Calculated properties

With DFT-r2SCAN, we obtain for Ba₂NpO₅ in C2/c a volume of 18.0 A^3/atom. With DFT-r2SCAN, we obtain for Ruddlesden-Popper Fe₂O₇Sr₃ a volume of 12.3 A^3/atom. Measurements on Fe2O7Sr3 (P4/mmm) find a volume of 12.60 Å³/atom (diffraction). Calculations on Ba₆O₄₂Ta₉Ti₇ in P3 with DFT-r2SCAN yield a volume of 13.2 A^3/atom. With DFT-r2SCAN, we obtain for GaGeSr in P6₃/mmc a volume of 24.9 A^3/atom. With r2SCAN+rVV10, we obtain for AsNd₅Te₄ in I4/mmm a volume of 30.8 A^3/atom. With DFT-r2SCAN, we obtain for Na₂Se₅Sn₂ in Pbca a volume of 28.9 A^3/atom. With r2SCAN+rVV10, we obtain for Bi₂La₅Si₂ in Cmce a volume of 30.9 A^3/atom. With DFT-HSE06, we obtain for kesterite Cu2ZnSnSe4 in I-4 a volume of 23.5 A^3/atom. Measurements on Cu2ZnSnSe4 (I-42m) find a volume of 22.93 Å³/atom (diffraction). With DFT-r2SCAN, we obtain for CaPt₆Tb in P4/mmm a volume of 17.0 A^3/atom. With r2SCAN+rVV10, we obtain for AsInTe₃ in P2₁/m a volume of 30.1 A^3/atom. Calculations on BeMo₂ in I4/mcm with DFT-r2SCAN yield a volume of 13.0 A^3/atom. With DFT-r2SCAN, we obtain for CuIn3P2S2 in Fmm2 a volume of 23.6 A^3/atom. With r2SCAN+rVV10, we obtain for SbTe₄Y₅ in I4/mmm a volume of 29.2 A^3/atom. Calculations on AlBa₅I₄ in I4/m with DFT-r2SCAN yield a volume of 44.8 A^3/atom. Calculations on O₅Sr₂Zn₃ in Immm with DFT-HSE06 yield a volume of 13.0 A^3/atom. With r2SCAN+rVV10, we obtain for CdInSbTe in R3m a volume of 34.7 A^3/atom.